Computed values

Crystal; Space group; System; Method; V/N [Å3/atom]; observed
ScAgI4; P2/m; -; PBE+D3(BJ); 34.0; -
Fe9Au2Ga10 intermetallic; C2/m; -; DFT (PBE); 14.2; -
AgAl3 intermetallic; P4/mmm; -3% biaxial strain in the (001) plane; r2SCAN meta-GGA; 15.5; -
Ca2BiNbO6; P4/mmm; -; revPBE; 15.6; -
tin hafnium germanide (SnHfGe2); P-4m2; -; DFT (PBEsol); 28.5; -
yttrium palladium indium oxide (YPdInO4); I4mm; -; DFT (PBE); 12.9; -
yttrium indium nitride (Y2In3N5); R-3m; -; DFT (PBEsol); 13.2; -
BaGeF6; R-3m; -; DFT (PBE); 14.6; volume = 13.63 Å³/atom (diffraction)
In2PAs; P-4m2; -; rev-vdW-DF2; 27.9; -
Co3PtPd8Ni4; R3m; at 16 GPa; CHGNet 0.3.0 (machine-learned potential); 12.7; -
titanium cobalt phosphide (Ti2Co12P7); P-6; -; DFT (PBE); 11.3; -
t-Te; -; -2% biaxial strain in the (0001) plane; r2SCAN meta-GGA; 35.4; unstrained Te (P3121): volume = 34.00 Å³/atom (diffraction)
cadmium mercury sulfide (Cd3HgS4); P-43m; -; DFT-LDA; 24.5; -
Ni4B3; C2/c; -; r2SCAN meta-GGA; 8.3; volume = 8.52 Å³/atom (diffraction)
palladium selenide (PdSe); P4_2/m; -; DFT (PBEsol); 19.5; PdSe (P42/mbc): volume = 19.50 Å³/atom (153 K, diffraction)
tungsten molybdenum chromium nitride (W3Mo2CrN6); C2/m; +1.2% biaxial strain in the (001) plane; DFT (PBE); 10.1; -
sodium tantalum bismuth oxide (Na2TaBiO6); P4/mmm; +1% uniaxial strain along [100]; DFT (PBEsol); 13.7; -
NaCsNbSe2; P3m1; -; DFT (PBE); 29.9; -
body-centered cubic Ru; -; -; DFT (PBE); 14.2; Ru (P63/mmc): volume = 13.55 Å³/atom (diffraction)
niobium silicide (Nb5Si3); I4/mcm; -; PET-OMat-S (machine-learned potential); 16.3; volume = 15.91 Å³/atom (diffraction)
AlZr2C MAX phase; P6_3/mmc; -; DFT (PBEsol); 17.0; -
HfZrSnSiS8; Pmmm; -; MACE-MPA-0 (machine-learned potential); 21.8; -
Ge2ZrSiO6; Amm2; -; MACE-MPA-0 (machine-learned potential); 13.4; -
hafnium zirconium tin selenide (HfZrSnSe6); P3m1; +1% biaxial strain in the (0001) plane; PBE+D3(BJ); 25.2; -